Computed values

crystal, symmetry, case, method, remark, result, observed
Ga4PN3, P-43m, -, PET-MAD-S 1.6+D3(BJ) (machine-learned potential), -, ΔE_mix vs. F-43m GaN and F-43m GaP 209.4 meV atom⁻¹, -
η-AuSn4, Ccce, -, PBE, -, formation energy from the elements -0.07 eV atom⁻¹, "AuSn4 (η, Aea2): formation enthalpy = -38.7 kJ/mol (273 K)"
CrSi2, P6422, "(0001) surface, 6.3 Å film", rSCAN, -, calculated electronic band gap 0.00 eV, bulk CrSi2 (P6222): band gap = 0.3 eV (approximate value)
In2AlAs3, P3m1, "neutral vacancy on the Al sublattice, 24-atom host supercell", PBEsol, -, calculated gap between the highest occupied and lowest unoccupied levels 0.000 eV, -
K4I3Cl, Pm-3m, -, PBE, -, cell parameter a 7.034 angstrom, -
CoNiSi4, C2/m, "(100) face, 12.3 Å slab", PBE, -, vacuum work function 4.88 eV, -
Co, -, "(0001) thin film, ~8 Å thick, outermost Co replaced by Cu", PBE, -, calculated electronic band gap 0.00 eV, -
HfZr2N3, I4/mmm, "(001) face, 20.6 Å slab", rev-vdW-DF2, -, E_surf 1.89 J m⁻², -
rock-salt AgCl, Fm-3m, "(001) face, 11.2 Å slab", PBEsol, -, EA 4.42 eV, AgCl (Fm-3m): electron affinity = 3 eV
Sc2AlN3, I4/mmm, -, PBE+rVV10L, -, cell volume per atom 10.6 A^3/atom, -
MoCo2B4, Immm, -, r2SCAN, -, cell parameter a 3.013 angstrom; cell length b 3.045 angstrom; length of lattice vector c 12.37 angstrom; crystallographic density Dx 7.526 g cm⁻³; average nearest-neighbor distance ⟨dNN⟩ 1.926 angstrom; shortest nearest-neighbor distance 1.784 angstrom, "a = 3.013, b = 3.072, c = 12.524 Å (single crystal, 293 K, single-crystal X-ray diffraction, on the paper's own axes)"
Y3Sc2InN6, Pm, "neutral vacancy on the Y sublattice (site 3 of 3), 24-atom host supercell", PBEsol, -, mean radial shift ⟨Δr⟩ of the defect's first neighbours (negative if inward) 0.124 angstrom; maximum atomic displacement in the host lattice 0.151 angstrom, -
W3MoSi8, Cmmm, "Ta at the W position (site 1 of 2), on 1 of 9 sublattice sites", SevenNet-0 (machine-learned potential), -, substitution energy 0.00 eV, -
TiSiO4, Cmmm, "neutral O self-interstitial, 24-atom host supercell", PBE, -, maximum atomic displacement in the host lattice 0.697 angstrom, -
IrCuAl2, P4/mmm, "(110) face, 4.2 Å slab", PBEsol, -, density of states N(E) averaged over approximately EF ± 0.2 eV 0.552 states/eV per atom, -
SnPtTe4, P2/m, "neutral interstitial C, 24-atom host supercell", PBEsol, -, density of states N(E) averaged over approximately EF ± 0.4 eV 0.424 states/eV per atom, -
GaVC2, P63mc, -, PBEsol, -, cell parameter a 3.283 angstrom; length of lattice vector c 10.43 angstrom; crystallographic density Dx 4.936 g cm⁻³; average nearest-neighbor distance ⟨dNN⟩ 1.908 angstrom; shortest nearest-neighbor distance 1.815 angstrom, -
ScInAlAs3, P3m1, "C at the As position (next to 3 In and 3 Sc), 16.7% C-doped", r2SCAN, -, density of states N(E) averaged over approximately EF ± 0.4 eV 0.304 states/eV per atom, -
SiGe, P1, "Sb at the Ge position (site 6 of 6), on 1 of 24 sublattice sites", r2SCAN, -, substitution energy 1.11 eV, -
NbMoB4, P6/mmm, "neutral vacancy on the Mo sublattice, vs. pure elements, 24 atoms/cell", LDA, doubtful: it includes the strain energy of another functional's geometry, E_form 0.36 eV, -
Cs2WCl6, -, "(110) thin film, ~7 Å thick, outermost Cl replaced by F", PBEsol, -, average nearest-neighbor distance ⟨dNN⟩ 2.420 angstrom; thickness excluding van der Waals radii 5.503 angstrom; nearest-neighbor distance between a substituted site and the rest of the film 1.935 angstrom, -
InGaS2, P63mc, "ultrathin sheet, 2L", r2SCAN, -, calculated min. direct gap 1.899 eV, -
monoclinic InTaO4, -, -, r2SCAN, -, calculated electronic band gap 4.23 eV, -
Ru2Al3, I4/mmm, "(001) face, 21.4 Å slab", PBEsol, -, average nearest-neighbor distance ⟨dNN⟩ 2.524 angstrom; film thickness t from the outermost nuclear positions 19.61 angstrom; shortest nearest-neighbor distance 2.467 angstrom, -